{"formula": "cubic WSI", "sg": "F-43m", "xc": "HSE06", "calculated minimum direct energy gap [eV]": 2.08}
{"formula": "orthorhombic In3SbAs2", "sg": "Imm2", "xc": "r2SCAN", "crystallographic density D_x [g/cm3]": 5.57, "decomposition energy (negative if stable) [meV atom⁻¹]": 14, "cohesive energy (E_coh) [eV per atom]": 2.91}
{"formula": "triclinic tungsten oxytetrafluoride (WOF4)", "sg": "P-1", "xc": "r2SCAN+D4", "volume per atom [Å³/atom]": 14.2, "measured": "WOF4 (C2/m): volume = 14.86 Å³/atom (diffraction)"}
{"formula": "Li2S", "sg": "P63/mmc", "xc": "HSE06", "calculated band gap [eV]": 4.67}
{"formula": "orthorhombic Nd3HO4", "sg": "Pmma", "xc": "r2SCAN", "formation energy from the elements [eV per atom]": -3.11}
{"formula": "monoclinic Sc2NiSi2", "sg": "C2/m", "xc": "r2SCAN", "highest magnetic moment on any atom [μB]": 0.22, "volume magnetization μ_0M [T]": 0.09, "Fermi-level spin polarization magnitude [%]": 28, "energy by which FM order is favored over the best competing order [meV per magnetic atom]": 7}
{"formula": "orthorhombic Ca2MgP2", "sg": "Cmc21", "xc": "r2SCAN", "crystallographic density D_x [g/cm3]": 2.34, "decomposition energy (negative if stable) [meV atom⁻¹]": -9, "cohesive energy (E_coh) [eV per atom]": 3.78}
{"formula": "orthorhombic LaRhZn", "sg": "Pnma", "xc": "r2SCAN", "magnetic moment [μB/atom]": 0.00}
{"formula": "CuAl2-type iron digermanide", "xc": "PBEsol", "crystallographic density D_x [g/cm3]": 8.11, "DOS at E_F [per eV per atom]": 0.32, "measured": "density = 7.7 g/cm³ (tetragonal)"}
{"formula": "tetragonal LaPtSi3", "sg": "I4mm", "xc": "r2SCAN", "bulk modulus [GPa]": 123}
{"formula": "monoclinic Mg2ZnNi3O6", "sg": "C2/m", "case": "transition: Curie", "xc": "r2SCAN fit to orders, Monte Carlo", "Curie point from a fit to magnetic orderings [K]": 325}
{"formula": "trigonal KLi2NbO4", "sg": "P3121", "xc": "r2SCANh", "formation energy from the elements [eV per atom]": -2.53}